{"formula": "stishovite (silicon dioxide)", "sg": "P4_2/mnm", "xc": "PET-OMAD-S (machine-learned potential)", "atomic volume [A^3/atom]": 7.9, "measured": "volume 7.77 Å³/atom (300 K, diffraction)"}
{"formula": "WNbSi4", "sg": "P4/mmm", "xc": "DFT-PBE", "atomic volume [A^3/atom]": 14.2}
{"formula": "rocksalt quicklime", "case": "uniaxially strained by +3% along [001]", "xc": "PET-MAD-S 1.6+D3(BJ) (machine-learned potential)", "atomic volume [A^3/atom]": 13.9, "measured": "unstrained CaO (Fm-3m): volume 13.92 Å³/atom (298 K, diffraction)"}
{"formula": "Li3P", "sg": "Fm-3m", "xc": "rSCAN", "atomic volume [A^3/atom]": 13.1, "measured": "Li3P (P63/mmc): volume 14.63 Å³/atom (167 K, diffraction)"}
{"formula": "B1 rubidium fluoride", "xc": "DFT (LDA)", "atomic volume [A^3/atom]": 20.4, "measured": "volume 22.43 Å³/atom (diffraction)"}
{"formula": "tetragonal PbSn2La", "sg": "P4/mmm", "xc": "PET-OMAD-S (machine-learned potential)", "atomic volume [A^3/atom]": 27.6}
{"formula": "cubic magnesium silicide (Mg2Si)", "sg": "Fm-3m", "xc": "RPBE", "atomic volume [A^3/atom]": 22.0, "measured": "volume 21.22 Å³/atom (diffraction)"}
{"formula": "Na", "sg": "Im-3m", "case": "at 8 GPa", "xc": "PET-OMAD-S (machine-learned potential)", "atomic volume [A^3/atom]": 23.0, "measured": "Na (Im-3m) at ambient pressure: volume 37.71 Å³/atom (5 K, diffraction)"}
{"formula": "tetragonal ordered Ge0.25Si0.75", "sg": "P-4m2", "xc": "DFT-r2SCAN", "atomic volume [A^3/atom]": 20.8}
{"formula": "MgCdSe2", "sg": "R-3m", "xc": "PET-MAD-S 1.6 (machine-learned potential)", "atomic volume [A^3/atom]": 21.7}
{"formula": "L12 AuPd3", "sg": "Pm-3m", "xc": "DFT-PBE", "atomic volume [A^3/atom]": 16.0}
{"formula": "hexagonal AuBaSb", "sg": "P6_3/mmc", "xc": "DFT-PBEsol", "atomic volume [A^3/atom]": 30.0, "measured": "volume 30.23 Å³/atom (diffraction)"}